Calculated properties

formula & space group & case & functional & remark & result & experiment \\
\hline
YRh4Si6 & I-42m & - & HSE12s & - & density of states N(E) averaged over approximately E_F ± 0.4 eV 0.240 states/eV per atom & - \\
Ni4RhAl5 & P4/mmm & - & r2SCAN & - & density 6.515 g cm⁻³; average nearest-neighbor distance ⟨d_NN⟩ 2.492 Å; unit-cell edge length a 2.891 Å; lattice constant c 14.41 Å; average of the 12 shortest interatomic distances from the Rh site 2.673 Å & - \\
Al3B3N3SbP2 & P31m & - & SCAN & - & atomic volume 12.3 Å3/atom & - \\
Co2AlSn2 & P-3m1 & +2% biaxial strain in the (10-10) plane, other dimensions held & HSE06 & - & calculated band gap E_g 0.00 eV & - \\
Ba2Ca2SbBiS & I4mm & - & PBEsol & doubtful & m_h* (harmonic average over directions) 0.187 mₑ & - \\
Sc6FeAg2 & Amm2 & +1.6% biaxial strain in the (010) plane, other dimensions held & LDA & - & density of states N(E) averaged over approximately E_F ± 0.2 eV 1.630 states/eV per atom & - \\
ZrTaHf6 & Amm2 & - & PBEsol & - & frequency of the lowest Γ-point optical mode (negative values denote imaginary frequencies) 31.25 cm-1 & - \\
MgHg3S4 & R3m & - & PET-MAD-S 1.6 (machine-learned potential) & without LO-TO splitting & maximum zone-center phonon frequency (no LO-TO splitting) 354 cm-1 & - \\
Ti3Sb & Cmcm & - & LDA & - & calculated band gap E_g 0.00 eV & Ti3Sb (Pm-3n): band gap 0 eV (a metal, no gap) \\
VCoSi & R-3m & - & SevenNet-l3i5 (machine-learned potential) & without LO-TO splitting & maximum zone-center phonon frequency (no LO-TO splitting) 355 cm-1 & - \\
ZnN & F-43m & on the lattice of CoN & WC & - & density of states N(E) averaged over approximately E_F ± 0.2 eV 0.607 states/eV per atom; mean Fermi velocity ⟨v_F⟩ 5.460 10⁵ m/s & - \\
C8H20AuF6N4P & C2/m & - & HSE06+D3 & doubtful & m_h* (harmonic average over directions) 4.004 mₑ & - \\
Cd3HgZn4Se8 & R3m & at 3 GPa & Stillinger-Weber (force field) & - & atomic volume 24.0 Å3/atom & - \\
Pd5Cu3 & P4/mmm & on the lattice of Au5Cu3 & MACE-MPA-0 (machine-learned potential) & - & G_VRH 31.61 GPa; aggregate Young's modulus Y (VRH) 83.71 GPa; elastic constant C11 123.8 GPa; elastic constant C12 42.90 GPa; elastic constant C13 72.64 GPa; elastic constant C33 90.49 GPa & - \\
Cu4Zr2Te5S & Cm & +3% biaxial strain in the (001) plane & PBEsol & - & atomic volume 24.2 Å3/atom & - \\
ZrTi7Au2Ag2 & I4mm & +2.25% biaxial strain in the (001) plane & r2SCAN & - & density of states N(E) averaged over approximately E_F ± 0.4 eV 0.668 states/eV per atom; strain energy E_s 4.970 meV per atom; mean biaxial stress (tension positive) 2.238 GPa & - \\
InGaAl3Sb5 & R3m & R3m order with 14% unlike pairs & HSE06 & - & calculated band gap E_g 0.87 eV & - \\
Co2AgCu2 & R-3m & - & r2SCAN & doubtful: it includes the strain energy of another functional's geometry & ΔE_f 0.27 eV/atom & - \\
Ti3TaC3 & Cmcm & -1.6% biaxial strain in the (010) plane & PET-MAD-S 1.6 (machine-learned potential) & - & atomic volume 11.4 Å3/atom & - \\
Sn3TeS3Se2 & P3m1 & on the lattice of Pt3TeS3Se2 & HSE06+D3(BJ) & - & calculated band gap E_g 0.00 eV & - \\
AlB4N5 & I-4 & -1.5% uniaxial strain along [001] & HSE06 & - & calculated direct gap E_g,dir 6.271 eV; m_h* (harmonic average over directions) 0.594 mₑ; strain energy E_s 2.646 meV per atom; uniaxial stress σ (positive in tension) -8.249 GPa & - \\
SrRhCoSnSi & Imm2 & - & LDA & - & ΔE_f -0.60 eV/atom & - \\
NpCuSe2 & P21/c & - & HSE06 & - & magnetic moment per atom 1.00 μ_B/atom & - \\
Ca2CdO3 & C2/m & - & HSE06 & - & atomic volume 13.6 Å3/atom & - \\
VSe2 & P42/mnm & - & PBEsol & - & density of states N(E) averaged over approximately E_F ± 0.2 eV 0.862 states/eV per atom; spin polarization around the Fermi energy 16.67 %; largest on-site spin moment 0.257 μ_B & - \\
MnAl & P4/mmm & spins 120° spiral & HSE06 & - & calculated band gap E_g 0.00 eV & - \\
NiMoH6 & R-3m & - & HSE06 & without LO-TO splitting & maximum zone-center phonon frequency (no LO-TO splitting) 1706 cm-1 & - \\
Ca2SnN2 & C2/m & on the lattice of Ca2FeN2 & HSE06 & doubtful: the average over energy may be far from the value at the Fermi level itself, and can even change the other way & density of states N(E) averaged over approximately E_F ± 0.2 eV 0.033 states/eV per atom & - \\
Hf5Ni4Ge & P4/mmm & - & LDA & - & density of states N(E) averaged over approximately E_F ± 0.2 eV 0.801 states/eV per atom & - \\
Co2NiCu & P21/m & - & PET-OMat-S (machine-learned potential) & - & B_0 183 GPa & - \\
Al3In3Se2S4 & P1 & - & PBEsol & - & Debye temperature from elastic constants 272.8 K & - \\
LiTlO & Pmmn & - & PBEsol & doubtful & m_h* (harmonic average over directions) 0.553 mₑ & - \\